Crystal & Space group & System & observed & Method & Remark & Highest Γ-point phonon frequency [cm⁻¹] \\
\hline
beta-elemental tin & - & 1.5 GPa & Sn (β-Sn, I41/amd): highest zone-centre phonon 126.6 cm⁻¹ (Γ5 mode, zero-pressure value of fit to pressure data, Raman spectroscopy) & GFN1-xTB (tight binding) & without LO-TO splitting & 213 \\
indium monophosphide & - & - & highest zone-centre phonon 306.9 cm⁻¹ (zinc blende (B3), confocal micro-Raman) & PBEsol & without LO-TO splitting & 296 \\
3R-copper aluminum dioxide & - & - & highest zone-centre phonon 767 cm⁻¹ (delafossite, powder, Raman spectroscopy) & PBEsol & without LO-TO splitting & 754 \\
zinc-blende AlP & F-43m & +1.5% shear strain between [001] and [110] & unstrained AlP (zincblende, F-43m): zone-centre TO phonon 439.4 cm⁻¹ (single crystal) & PBEsol & without LO-TO splitting & 437 \\
NiAs-type SnCu & - & 6 GPa & - & PBEsol & without LO-TO splitting & 268 \\
PtCu3 & Pm-3m, cubic & - & - & PBEsol & without LO-TO splitting & 240 \\
AgCuAl2 & Fm-3m, cubic & - & - & PBE & without LO-TO splitting & 213 \\
B1 lead monosulfide & - & (111)-plane biaxial strain: +1.5% & unstrained PbS (Fm-3m): highest zone-centre phonon 65 cm⁻¹ (at 300 K) & PBEsol & without LO-TO splitting & 74 \\
Mg3S2 & R32, rhombohedral & - & - & PBEsol & without LO-TO splitting & 282 \\
carborundum & P-6m2, hexagonal & (0001)-plane biaxial strain: -1.5%, cell clamped out of plane & unstrained SiC (3-layer polytype, F-43m): highest zone-centre phonon 795 cm⁻¹ (Raman) & LDA & without LO-TO splitting & 1081 \\
Nb2AsP & P-6m2, hexagonal & - & - & r²SCAN & without LO-TO splitting & 352 \\
L11 PtCu & - & (0001)-plane biaxial strain: +2% & - & MEAM (force field) & without LO-TO splitting & 177 \\